Calculated properties

Hf$_{8}$Ni$_{4}$As$_{3}$P (space group Cm) by TM (remark: doubtful: it includes the strain energy of another functional's geometry) -> formation energy per atom -0.90 eV per atom
Ti5Ge3O (space group P63/mcm) by r²SCAN -> formation energy per atom -1.27 eV per atom
TiWMoCo (space group Imm2) by PET-OMat-S (machine-learned potential) -> formation energy per atom 0.00 eV per atom
CuNb$_{2}$Sb$_{3}$ (space group P-4m2) by MACE-MPA-0 (machine-learned potential) -> formation energy per atom -0.18 eV per atom
Pb$_{3}$CGe$_{2}$ (space group P-4m2) by r2SCAN+D3(BJ) (remark: doubtful: it includes the strain energy of another functional's geometry) -> formation energy per atom 0.77 eV per atom
Cd$_{2}$Sn$_{2}$PSb$_{3}$ (space group C2) by GGA-PBEsol -> formation energy per atom 0.00 eV per atom
InAl$_{3}$NSb$_{3}$ (space group R3m) by GGA-PBEsol -> formation energy per atom 0.00 eV per atom
TaWB (space group P4/mbm) by GGA-PBEsol -> formation energy per atom -0.48 eV per atom
NbNi$_{3}$ (space group P6$_{3}$/mmc) by SOGGA11 -> formation energy per atom -0.27 eV per atom; vs measured: NbNi3 (Pmmn): formation enthalpy -0.33 eV per atom (give or take 0.049, by calorimetry)
Na2LiVH6 (space group Fm-3m) by PET-OMat-S (machine-learned potential) -> formation energy per atom -0.13 eV per atom
Cd4SSeTe2 (space group I-42m) by DFT-LDA -> formation energy per atom -0.45 eV per atom
Co$_{6}$Pd$_{2}$SiGe$_{3}$ (space group P3m1) by PET-OMat-S (machine-learned potential) -> formation energy per atom -0.20 eV per atom
MgHg$_{2}$Be$_{2}$Te$_{5}$ (space group I-4m2) by GGA-PBEsol -> formation energy per atom -0.30 eV per atom
Ba$_{3}$Sn$_{2}$GeF$_{18}$ (space group R32) by vdW-DF2 (remark: doubtful: it includes the strain energy of another functional's geometry) -> formation energy per atom -3.20 eV per atom
Ba4PbSeI2 (space group P2/m) by PET-OMat-S+D3(BJ) (machine-learned potential) -> formation energy per atom -1.51 eV per atom
Mg6Rh2Pt (space group P-3m1) by MS0 -> formation energy per atom -0.47 eV per atom